Computed values

crystal & space group & case & functional & remark & result & observed \\
\hline
cesium tetrachlorogallate & I4_1/a, #88 & - & r2SCAN+rVV10 & - & centre of the filled Cs p states -5.61 eV; height of the Cl p band's lower edge above the Cs p band's upper edge 2.05 eV & - \\
sodium hydrosulfide & Cc, #9 & - & r2SCAN & - & volume 22.0 Å³/atom & - \\
magnesium telluride & F-43m, #216 & - & r2SCAN & - & calculated least direct gap 3.10 eV & band gap = 3.6 eV \\
HfZrTi4 & P6/mmm, #191 & - & r2SCAN & - & density 6.68 g/cm³; cohesive energy 5.11 eV/atom; states at Fermi level 0.86 per eV per atom & - \\
MnFeO3(OH) & Pm, #6 & - & r2SCAN+rVV10 & - & net magnetic moment 0.29 μB/atom & - \\
HfCoGe & Pnma, #62 & treated as non-magnetic & r2SCAN & - & density 11.49 g/cm³; cohesive energy 5.60 eV/atom; states at Fermi level 0.69 per eV per atom & - \\
TlAu2I3 & C2/m, #12 & - & r2SCAN+rVV10 & - & volume 37.7 Å³/atom & - \\
LiMnN & P4/nmm & - & r2SCAN & - & largest atomic moment 3.37 μB; magnetisation 0.00 T; lead of parallel spins over the best other order -732.5 meV per magnetic atom & - \\
YPd2Si2 & P4/nmm & - & r2SCAN & - & bulk modulus 143 GPa & - \\
BaAl2Si2 & I4/mmm, #139 & - & PBE & - & net magnetic moment 0.00 μB/atom & - \\
LiMn2S3 & Cmc2_1, #36 & - & r2SCAN & - & formation energy -1.05 eV/atom & - \\
Ca7Ni8Zn14 & Fm-3m & - & the learned potential PET-OMATPES, at its own relaxed structure and not DFT's & - & volume in a learned potential, at its own relaxed structure 17.34 Å³ per atom; formation energy in a learned potential, at its own relaxed structures -0.236 eV per atom; energy above rivals in a learned potential, at its own relaxed structures 61 meV per atom & - \\
Co2F3 & R-3c, #167 & start: HSE06 & DFT (HSE06) & - & band gap of the HSE06 run from which G0W0 starts 1.85 eV & - \\
wurtzite-derived Zn2SbN3 & Cmc21 & - & HSE06 & - & calculated band gap 1.61 eV & Zn2SbN3 (alloy, P63mc): band gap = 1.55 eV (film, 4.25 K, near-band-edge photoluminescence) \\
Mg3P2 & Ia-3 & - & diffusion Monte Carlo on cohesion (with LDA's fixed nodes) & - & cohesive energy by diffusion Monte Carlo 3.11 eV per atom & - \\
Li2SrEuF6 & R32, #155 & - & r2SCAN & - & density 5.35 g/cm³; energy above competing phases 32 meV/atom; cohesive energy 4.98 eV/atom & - \\
arsenic trisulfide & Cm, #8 & - & vdW-DF-cx & - & density 3.64 g/cm³; energy above competing phases 35 meV/atom & As2S3 (orpiment, P21/c): density = 3.43 g/cm³ (298 K) \\
Fe7ZnC & I-4m2 & transition: Curie & PBE force theorem, mean field & - & mean-field Curie temperature by the force theorem 1535 K & - \\
KSiB3 & Cm, #8 & - & r2SCAN+rVV10 & - & density 2.61 g/cm³; energy above competing phases 94 meV/atom; cohesive energy 4.95 eV/atom & - \\
CuVF8 & P21212 & - & r2SCAN+U & - & formation energy -2.32 eV/atom & - \\
CaCoSi3 & I4mm & - & r2SCAN & - & net magnetic moment 0.00 μB/atom & - \\
ordered Rb3Ta0.5Nb0.5Se4 & F-43m, #216 & - & HSE06 & - & formation energy -1.21 eV/atom & - \\
HfPtGa5 & P4/mmm, #123 & - & r2SCAN & - & formation energy -0.43 eV/atom & - \\
yttrium phosphide & F-43m, #216 & - & HSE06 & - & calculated least direct gap 2.37 eV; density 3.21 g/cm³; energy above competing phases 573 meV/atom & YP (Fm-3m): band gap = 1.0 eV, density = 4.388 g/cm³ (X-ray) \\
CeRhTl5 & P4/mmm & - & r2SCAN & the magnetic order is undecided & largest atomic moment 1.04 μB; magnetisation 0.07 T; size of the spin polarisation at Fermi level 24 % & - \\
NaTl3Be2F8 & P-3m1, #164 & - & HSE06 & - & calculated band gap 5.35 eV & - \\
Li2Fe4O7 & P-1 & - & r2SCAN+U & - & largest atomic moment 3.91 μB; magnetisation 0.00 T; lead of parallel spins over the best other order -128 meV per magnetic atom & - \\
NaBa2TcO6 & Fm-3m & - & GW (G0W0 from r2SCAN) & - & calculated band gap 2.69 eV & - \\
Li2HfTeO6 & R3, #146 & - & r2SCAN+rVV10 & - & calculated least direct gap 4.08 eV & - \\
RbPd2S2 & P-6m2, #187 & - & HSEsol & - & formation energy -0.74 eV/atom & - \\
Cs2CuMnF6 & I4/mmm, #139 & - & r2SCAN+U & - & density 5.03 g/cm³ & - \\
Ba2CdWO6 & I4/m, #87 & - & HSE06 & - & calculated least direct gap 4.84 eV; calculated band gap with spin-orbit coupling 4.59 eV; density 7.61 g/cm³; energy above competing phases -29 meV/atom & - \\